Within MACE-MPA-0 (machine-learned potential), orthorhombic PbZrO3 (lead(II) zirconate) (space group Pnma) (remark: doubtful) is found to have a ΔE relative to Amm2 of 0.66 meV per atom. trigonal SnWS2Te2 (space group P3m1) was studied in rev-vdW-DF2, where its average volume per atom equals 24 Å³/atom. Within DFT (PBE), orthorhombic ZrTaC2 (space group Pmm2) (+1% isotropic strain within the (010) plane) is found to have a maximum first-shell Ta–neighbour separation r_max of 2.296 Å and an ε_zz (z normal to the (010) plane) of -0.525 %. Within rigid-ion Morse (force field), monoclinic SnGe2SiO8 (space group C2/m) (-3% isotropic strain within the (001) plane) is found to have an E_strain of 28.48 meV per atom and a mean biaxial stress (tension positive) of -16.12 GPa. trigonal In6Ga2Se5S3 (space group P3m1) (uniaxial [1-100] strain of +3%, laterally clamped) was studied in DFT (LDA) (remark: doubtful: the gap is so narrow that the bands may be crossed or inverted), where its calculated minimum direct band gap equals 0.051 eV. Within DFT (r2SCAN), rhombohedral NaBiSe2 (space group R-3m) is found to have a bulk elastic modulus of 38 GPa. SiGe2 (space group P-3m1) was studied in PET-OMAD-S (machine-learned potential), where its average volume per atom equals 22 Å³/atom. monoclinic HfZrSn2S8 (space group C2/m) (+1% uniaxial deformation along [010]) was studied in DFT (r2SCAN), where its E_strain equals 0.495 meV per atom and its stress along the uniaxial loading direction (positive for tension) equals 0.720 GPa. Within PET-OMat-S (machine-learned potential), rock-salt VN (space group Fm-3m) is found to have a bulk elastic modulus of 283 GPa. When VN (Fm-3m) is measured, the bulk modulus is 267.7 GPa (film, from elastic constants measured by line-focus acoustic microscopy). Within CHGNet 0.3.0 (machine-learned potential), cubic CuCo2S4 (copper cobalt sulfide) (space group Fd-3m) (5 GPa) is found to have an average volume per atom of 15 Å³/atom. Experiment gives CuCo2S4 (Fd-3m) at ambient pressure a volume of 15.14 Å³/atom (diffraction). Within HSE06@PBE, cubic Ca2HfZrO6 (space group Fm-3m) (3 GPa) is found to have a calculated minimum direct band gap of 5.424 eV. Within DFT (PBE), tetragonal ScInN2 (space group P4/mmm) is found to have a Voigt–Reuss–Hill shear modulus of 113.3 GPa, a Hill Young's modulus E_H of 281.0 GPa, an elastic tensor component C11 of 359.9 GPa, an elastic tensor component C12 of 68.57 GPa and an elastic tensor component C13 of 121.4 GPa. LuScTa2O8 (space group I-4) was studied in LAK, where its calculated minimum direct band gap equals 4.769 eV. Within DFT (PBEsol), cubic Li3Ag (space group Fm-3m) is found to have a D_calc of 3.310 g cm⁻³, a mean nearest-neighbour (NN) spacing of 2.757 Å, a length of lattice vector a of 6.368 Å and a minimum pair distance r_min around Ag sites of 2.757 Å. Measurements on it find a = 6.515 Å (X-ray powder diffraction). Within DFT (PBE), orthorhombic Ti2V2Si3Ge (space group Pmm2) (-3% uniaxial deformation along [001]) is found to have an average volume per atom of 14 Å³/atom. FePb2TaO6 (space group Fm-3m) (on the lattice of ScPb2TaO6) was studied in DFT (PBE) (remark: doubtful), where its m_e* equals 0.96 m0. alpha-SnO (space group P4/nmm) (+2.4% biaxial strain in the (001) plane) was studied in PBE+D3, where its average volume per atom equals 19 Å³/atom. Experiment gives unstrained SnO (P4/nmm) a volume of 17.48 Å³/atom (diffraction). GaP (space group P63mc) (on the lattice of GaAs) was studied in DFT (PBEsol), where its bulk elastic modulus equals 47 GPa. Experimentally, unstrained GaP (F-43m) has a bulk modulus of 89.8 GPa (adiabatic, ultrasonic). Within MACE-MPA-0 (machine-learned potential), monoclinic Sr3Ir2O7 (space group C2/m) (remark: doubtful) is found to have an average volume per atom of 14 Å³/atom. Within DFT (PBE), rhombohedral YGaN2 (space group R-3m) is found to have a lowest optical-branch frequency at the BZ center (negative for an imaginary mode) of 79.06 cm-1, a mean electronic dielectric constant ε_∞ of 9.147 and a mean long-wavelength refractive index of 3.025. monoclinic WMoS4 (space group P2/m) was studied in PBE+D3(BJ), where its formation energy from the elements equals -0.7 eV atom⁻¹. Within PW91, monoclinic Ta3Nb3As2P4 (space group Cm) (-3% isotropic strain within the (001) plane) is found to have a mean density of states in a window of roughly ±0.4 eV centred on E_F of 0.217 states/eV per atom. CrMoN2 (space group Cm) was studied in DFT (PBE), where its mean density of states in a window of roughly ±0.4 eV centred on E_F equals 0.528 states/eV per atom. Within LAK, Au (space group Fm-3m) is found to have a bulk elastic modulus of 100 GPa. Experimentally, it has a bulk modulus of 167 GPa (fcc, commercial purity). Within DFT (PBE), monoclinic FeCl2 (iron dichloride) (space group C2/m) (remark: not the ground state) is found to have a largest single-site spin moment (m_max) of 3.368 μB. In experiments on FeCl2 (R-3m), the ordered moment is 4.5 μB (for Fe, neutron diffraction). In2TeO3 (space group Pma2) (on the lattice of Hg2TeO3) was studied in DFT (PBE) (remark: doubtful: the gap is so narrow that the bands may be crossed or inverted), where its calculated energy gap equals 0.0 eV. Within PET-OMat-S (machine-learned potential), hexagonal Ta2MoN3 (space group P-6) is found to have a bulk elastic modulus of 306 GPa. ZrTa3Nb4N8 (space group P3m1) was studied in WC, where its mean density of states in a window of roughly ±0.4 eV centred on E_F equals 0.239 states/eV per atom. Within DFT (r2SCAN), hexagonal LiO (space group P63/mmc) (+1.5% biaxial strain in the (0001) plane, other dimensions held) is found to have a m_e* of 0.89 m0. Within revPBE, TiSnO4 (space group Cmmm) is found to have an average volume per atom of 12 Å³/atom. tetragonal Si2CGe (space group P-4m2) (-1% uniaxial deformation along [110]) was studied in DFT (PBEsol), where its calculated energy gap equals 0.0 eV. Within DFT (r2SCAN), rock-salt silver monochloride (under biaxial strain of +2.4% in the (111) plane, other dimensions fixed) is found to have a lowest optical-branch frequency at the BZ center (negative for an imaginary mode) of 98.08 cm-1.